Simulation summary

Crystal; Symmetry; System; Theory; Remark; Calculated band gap [eV]; observed
Sc2Pd3Sn2; R3m; -; HISS; -; 0.00; -
Te2As2S; P-1; -; HSE06+D3(BJ); -; 0.47; -
FeHgO; C2/m; -; PBEsol+SOC; -; 0.00; -
Ba3In2O4S2 (101) surface; I4/mmm; slab thickness = 8.4 Å; r2SCAN+D3(BJ)-ATM; -; 0.93; -
Cu11Al; P-62m; -; HSEsol; -; 0.00; -
TaRhAl2 (110) surface; P4/mmm; slab thickness = 12.4 Å; HSE; -; 0.00; -
B1 PbSe; -; -; r²SCAN; -; 0.67; band gap = 0.28 eV (cubic)
Pd3Te2; -; (010) film, about 11 Å thick, with Se for the outermost Te; HSE; -; 0.00; -
Sc5Ag4In (110) surface; P4/mmm; slab thickness = 7.2 Å; HSE; -; 0.00; -
ScIrGa2 (110) surface; Cmcm; slab thickness = 7.7 Å; rev-vdW-DF2; -; 0.00; -
ScCoCuIn; F-43m; -; HSE; -; 0.00; -
CaPd3Au2 (0001) surface; R-3m; slab thickness = 14.0 Å; r²SCAN; -; 0.00; -
CdZnO2; Cmc21; -; BEEF-vdW; doubtful: the gap is so narrow that the bands may be crossed or inverted; 0.08; -
Nb5W3 (110) surface; P4/mmm; slab thickness = 6.8 Å; HSE; -; 0.00; -
BaSrRu2Te2O12; C2; -; mBEEF; -; 0.69; -
La5TlS4; I4/m; -; GGA-PBEsol; -; 0.00; -
MoSi3C4; Cm; (010) surface, 7.7 Å film; HSE; -; 0.00; -
LaCuIn; P-62m; -; BEEF-vdW; -; 0.00; -
Y2CuS2Te2O14; P-1; -; HSE; -; 4.08; -
CsCuS; Cmcm; (100) surface, 7.9 Å film; GGA-PBEsol; -; 0.30; -
Pt2NiCuAl6; P3m1; -; HSE03; -; 0.00; -
GdTaO4; P2/c; -; HSE; -; 5.59; -
Ag2Zn2TeO6; C2/m; -; HSE; -; 2.13; -
CsPbCl2Br (100) surface; P4/mbm; slab thickness = 7.7 Å; GGA-PBEsol; -; 2.70; bulk CsPbCl2Br (alloy, Pnma): band gap = 2.88 eV